## MnP-type PtGe
PET-OMat-S (machine-learned potential) results
cell volume per atom: 17 Å3/atom
experimental value: volume = 16.14 Å³/atom (diffraction)